First-principles data

r2SCAN meta-GGA predicts that CrRh2Si [Cmcm, No. 63] has an atomic volume of 13.4 Å3/atom. r2SCAN meta-GGA gives AlZnCu2Se4 [I-42m, No. 121] an atomic volume of 21.6 Å3/atom. r²SCAN+rVV10 gives C26H32Cl2MnN4O2 [P-1, No. 2] an atomic volume of 9.0 Å3/atom. r²SCAN+rVV10 predicts that C6H6AgBF4N4 [Pc, No. 7] has an atomic volume of 10.4 Å3/atom. As measured, it has a volume of 11.36 Å³/atom (298 K, diffraction). r²SCAN+rVV10 gives UCsH2Cl8 [P-1, No. 2] an atomic volume of 26.6 Å3/atom. r²SCAN+U predicts that NbFeCa2O6 [P21/c, No. 14] has an atomic volume of 11.7 Å3/atom. r²SCAN+rVV10 predicts that Nb4IrCo2Se12 [C2/m, No. 12] has an atomic volume of 21.1 Å3/atom. r2SCAN meta-GGA predicts that AlBi12O20 [I23, No. 197] has an atomic volume of 15.6 Å3/atom. r2SCAN meta-GGA gives Sc4GeC2Sb [P-6m2, No. 187] an atomic volume of 17.3 Å3/atom. r2SCAN meta-GGA predicts that InPd6Ca5 [Immm, No. 71] has an atomic volume of 20.7 Å3/atom. r²SCAN+rVV10 gives Tl2UO2Cl4 [C2/m] an atomic volume of 24.6 Å3/atom. r²SCAN+U gives RbFeF4 (rubidium tetrafluoroferrate(III)) [Pmmn, No. 59] an atomic volume of 15.3 Å3/atom. Experimentally, RbFeF4 (Pbcm) has a volume of 15.30 Å³/atom (diffraction).